crystal & symmetry & case & experiment & theory & result \\
\hline
ZnCd$_2$Te$_3$ & Cc & - & - & DFT-r2SCAN & volume 32.9 Å³ per atom \\
BaCuPO$_4$F & P2$_1$2$_1$2$_1$ & temperature: 300 & - & DFT-HSE06 & share of the heat-carrying phonons' scattering that is by four-phonon collisions at 300 K by the Boltzmann equation in HSE06 11.8 %; free path beyond which half of the heat is carried at 300 K by the Boltzmann equation in HSE06 15.9 nm \\
Nb5W & Cmmm & - & - & DFT-r2SCAN & shear modulus 30 GPa; Young's modulus 85 GPa \\
Pt$_2$Rh$_5$ & C2/m & spin-orbit: if heavy & - & Eliashberg theory (on r2SCAN's linear response, with PBEsol's spin-orbit correction) & coherence length without defects in r2SCAN, with any correction for spin-orbit coupling 615 nm; product of λ and the phonons' mean square energy in r2SCAN, with any correction for spin-orbit coupling 168 meV² \\
Al$_4$As$_2$O$_9$ & Pbam & temperature: 300 & - & DFT-HSE06 & lattice thermal conductivity along c at 300 K by the Boltzmann equation in HSE06 20.64 W/(m K) \\
InWO4 & P2/c & - & - & r2SCAN, from the Fermi surface & mean plasma frequency 1.49 eV \\
BiIn$_2$As & I$\bar{4}$2d & - & - & HSE06+D3 & net magnetic moment 0.00 μB per atom \\
Ti3Sn2O10 & Cmm2 & - & - & r2SCAN+rVV10 & electrons' distance to the next band at their edge 0.48 eV; holes' least distance to the next band, among the states near their edge 0.03 eV; hole mass in the lightest direction 1.60 mₑ; hole mass in the heaviest direction 3.33 mₑ; distance from the holes' edge to the other spin's 0.00 eV; holes' distance to the next band at their edge 0.23 eV \\
ScCuBaS$_3$ & Cmcm & - & - & r2SCAN+rVV10 & volume 21.1 Å³ per atom \\
platinous sulfide & P4$_2$/m & - & PtS (tetragonal, B17, P42/mmc): optical gap = 0.8 eV (polycrystal), band gap = 0.64 eV (polycrystal, thermal gap, p-type) & DFT-HSE06 & calculated least direct gap 1.36 eV; calculated band gap with spin-orbit coupling 1.19 eV \\
Sn$_2$Zn$_2$Ba & P4/nmm & - & volume = 24.92 Å³/atom (diffraction) & DFT-r2SCAN & volume 25.6 Å³ per atom \\
Sn$_3$NaTe$_4$ & Cmmm & - & - & DFT-PBEsol & phonon-limited resistivity at 300 K along the best direction 67.07 μΩ cm; ratio of the highest to the lowest resistivity by direction 1.94; phonon-limited resistivity at 77 K by Ziman's formula 20.85 μΩ cm; rise of the phonon-limited resistivity with temperature at 300 K 0.340 % per K; Drude lifetime of the electrons at 300 K 6.4 fs; plasma energy in PBEsol 2.87 eV \\